Calculated properties

HfZr3Ti2N6 (space group P-3m1, No. 164) by SevenNet-l3i5 (machine-learned potential) → lowest optical phonon frequency at Γ (imaginary shown as negative) 77.81 cm⁻¹
MnCu7Sb4 (space group Amm2) by DFT (PBEsol) → net spin moment 0.26 Bohr magnetons per atom
MgZnGeSb2 (space group P-6m2), at 1 GPa by r2SCAN meta-GGA → mean atomic volume 25.8 Å3/atom
Sc2GaAlN4 (space group Imm2, No. 44) by DFT (PBE) (remark: doubtful: it includes the strain energy of another functional's geometry) → heat of formation -1.36 eV per atom
AgTlSe2 (space group I41/amd, No. 141) by vdW-DF-cx (remark: doubtful: it includes the strain energy of another functional's geometry) → heat of formation -0.13 eV per atom
Ga3PAs2 (space group P3m1, No. 156), +1.5% biaxial strain in the (0001) plane, other dimensions held by GFN1-xTB (tight binding) → energy relative to the unstrained structure 4.687 meV per atom, average of the two in-plane principal stresses (tension taken as positive) 2.055 GPa
B3NPAs (space group P3m1, No. 156) by DFT (PBE) → mass density 3.972 g/cm3, nearest-neighbor distance averaged over all atoms 1.801 angstrom, unit-cell edge length a 3.114 angstrom, length of lattice vector c 7.584 angstrom, mean first-shell distance ⟨R⟩ for the B site 1.882 angstrom
GdAsO3 (space group P21/c, No. 14) by PBE+U → max. atomic spin moment ms 6.840 μB
GaAlO3 (space group R-3c, No. 167) by PBE0@PBE → calculated energy gap 5.48 eV; vs observed: GaAlO3 (alloy, R-3c): band gap 6.45 eV (film, XPS energy-loss onset)
TiZrO4 (space group R-3m, No. 166), at 20 GPa by DFT-LDA → electron effective mass 1.32 m_e
PdNiGe2 (space group Pmc21, No. 26), -2.25% uniaxial strain along [010] by PW91 → calculated energy gap 0.00 eV
Pb2RuNbO6 (space group P4/mmm, No. 123) by SevenNet-l3i5 (machine-learned potential) (remark: without LO-TO splitting) → highest-frequency Γ mode without LO–TO splitting 693 cm⁻¹